Simulation summary

compound & symmetry & system & lab value & method & remark & volume [Å³ per atom] \\
\hline
TiO2-II & Pbcn & +1.2% biaxial strain in the (010) plane & unstrained TiO2 (P42/mnm): volume 10.41 Å³/atom (diffraction) & GGA-PBEsol & - & 10.3 \\
tetragonal Hf$_3$ZrSe$_8$ & P$\bar{4}$m2, tetragonal & - & - & MACE-MPA-0 (machine-learned potential) & - & 24.1 \\
rhombohedral In$_2$GaAlN$_4$ & R3m, rhombohedral & - & - & PBE+D3(BJ) & - & 13.4 \\
hexagonal In$_2$SeS & P6$_3$mc, hexagonal & - & - & PBEsol+D3 & - & 26.9 \\
triclinic Li$_3$Te$_4$TaO$_{12}$ & P1, triclinic & biaxial ε$_∥$ = -2.25%, (001) plane & - & GGA-PBE & - & 14.2 \\
trigonal GeSi$_3$ & P3m1, trigonal & biaxial ε$_∥$ = +1.5%, (0001) plane & - & r²SCAN & - & 21.2 \\
rhombohedral Hg$_5$S$_3$SeTe & R3m, rhombohedral & biaxial ε$_∥$ = -3%, (0001) plane & - & PBE+D3 & - & 27.5 \\
rhombohedral MgY$_4$ScFe$_2$ & R$\bar{3}$m, rhombohedral & - & - & SevenNet-l3i5 (machine-learned potential) & - & 23.5 \\
rhombohedral LuScO$_3$ & R3m, rhombohedral & uniaxial [0001] strain of +1.5% & - & GGA-PBEsol & - & 12.9 \\
marcasite-type FeSe2 & Pnnm & - & volume 16.61 Å³/atom (diffraction) & r²SCAN & doubtful & 16.4 \\
monoclinic Ti$_7$C$_2$N$_5$ & C2/m, monoclinic & C2/m ordering, 52% unlike pairs & - & SevenNet-0 (machine-learned potential) & - & 9.7 \\
NbP & F-43m & - & - & SevenNet-l3i5 (machine-learned potential) & - & 21.5 \\
Hf2ZrTiN4 & R3m & +0.5% uniaxial strain along [11-20] & - & GGA-PBEsol & - & 11.0 \\
cubic CuCr$_4$VS$_8$ & F$\bar{4}$3m, cubic & biaxial ε$_∥$ = +3%, (001) plane & - & MACE-MPA-0 (machine-learned potential) & not the ground state & 18.3 \\
orthorhombic In$_2$PbP$_2$ & Cmcm, orthorhombic & uniaxial [100] strain of +0.8% & - & GGA-PBE & - & 26.5 \\
tetragonal CdCuO$_2$ & P$\bar{4}$m2, tetragonal & - & - & GGA-PBEsol & - & 11.7 \\
MgHg2S2Se & P3m1 & - & - & GGA-PBEsol & - & 25.6 \\
Cd2SSe & Cm & -1% biaxial strain in the (100) plane & - & Stillinger-Weber (force field) & - & 25.9 \\
tetragonal LaCu$_2$Si$_2$ & I4/mmm, tetragonal & - & - & GGA-PBE & - & 17.2 \\
K2NiF4-type Ca2SiO4 & I4/mmm & - & Ca2SiO4 (P21/c): volume 12.24 Å³/atom (diffraction) & r²SCAN & - & 10.6 \\
SnBiSbS4 & R3m & - & - & LDA & - & 23.4 \\
orthorhombic TaSb$_2$VO$_{10}$ & Amm2, orthorhombic & - & - & GGA-PBEsol & - & 15.9 \\
ZnGeSi2P4 & I-4 & - & - & MACE-MPA-0 (machine-learned potential) & doubtful: it relaxed to a cell whose proportions differ from the given one's by over 8% & 20.4 \\
CsCl-type ScAl & - & - & - & r²SCAN & - & 19.1 \\